First-principles data

[DFT-PBEsol] Pb3Be2S5 (space group C2/m): V/N = 21.4 Å^3/atom
[SG4] W4IrPt3 (space group Fmm2, no. 42): V/N = 15.0 Å^3/atom
[r2SCAN+rVV10] WCu4 (space group I4/m): V/N = 12.3 Å^3/atom
[DFT-PBEsol] Ga2AlB2P5 (space group R3m, no. 160), +1% [0001] uniaxial strain: V/N = 16.7 Å^3/atom
[EAM (force field)] WCo5 (space group Cmmm), +2.4% biaxial strain in the (001) plane (remark: doubtful: it relaxed to a cell whose proportions differ from the given one's by over 8%): V/N = 12.0 Å^3/atom
[revTPSS] GaSc3N4 (space group Imm2, no. 44): V/N = 13.0 Å^3/atom
[r2SCAN+D3(BJ)] C3IN (space group P21/m, no. 11), at 3 gigapascals: V/N = 17.3 Å^3/atom
[HSE06+D3] C2H5N11O2 (space group P-1, no. 2), at 1.5 gigapascals: V/N = 9.7 Å^3/atom [expt.: C2H5N11O2 (P-1) at ambient pressure: volume = 10.44 Å³/atom (153 K, diffraction)]
[DFT (r2SCAN)] Co2PdSi2 (space group P4/mbm, no. 127), (100) plane strained biaxially by +1.2%: V/N = 11.7 Å^3/atom
[LAK] strontium digallide (space group P6/mmm, no. 191), +4.5% [1-100] uniaxial strain: V/N = 27.5 Å^3/atom
[MACE-MPA-0 (machine-learned potential)] W2RhNi8 (space group C2/m, no. 12): V/N = 12.1 Å^3/atom
[EAM (force field)] face-centered cubic gold, -2.4% [110] uniaxial strain: V/N = 16.9 Å^3/atom [expt.: unstrained Au (Fm-3m): volume = 16.88 Å³/atom (293 K, diffraction)]
[DFT (LDA)] V3Au (space group Pm-3m, no. 221): V/N = 13.6 Å^3/atom [expt.: volume = 15.57 Å³/atom (diffraction)]
[DFT (r2SCAN)] BaZrO3 (space group I4/mcm): V/N = 14.9 Å^3/atom [expt.: BaZrO3 (Pm-3m): volume = 14.73 Å³/atom (diffraction)]
[DFT-PBEsol] CoRuAs2 (space group P21/m, no. 11): V/N = 14.1 Å^3/atom
[DFT (LDA)] AuCuGaAl (space group F-43m): V/N = 14.4 Å^3/atom
[Stillinger-Weber (force field)] Cd3ZnTe2Se2 (space group P1, no. 1): V/N = 29.3 Å^3/atom
[DFT (r2SCAN)] Li7TaO6 (space group R3, no. 146), (10-10) plane strained biaxially by +0.5%: V/N = 9.2 Å^3/atom
[SevenNet-0 (machine-learned potential)] YSc2Al2N5 (space group R3m, no. 160), (0001) plane strained biaxially by -1%: V/N = 10.8 Å^3/atom
[CHGNet 0.3.0 (machine-learned potential)] Y2TaN3O (space group Immm, no. 71), at 5 gigapascals: V/N = 13.3 Å^3/atom
[PBEsol+U] BaPbScTiO6 (space group F-43m, no. 216) (remark: doubtful): V/N = 13.2 Å^3/atom
[HSEsol] Rh5NiCu4 (space group P3m1, no. 156): V/N = 12.4 Å^3/atom
[PET-MAD-S 1.6 (machine-learned potential)] Ta2Ir (space group I4/mmm, no. 139), -1% [001] uniaxial strain: V/N = 16.8 Å^3/atom
[DFT (r2SCAN)] Ru2Nb2C3 (space group C2/m, no. 12): V/N = 11.9 Å^3/atom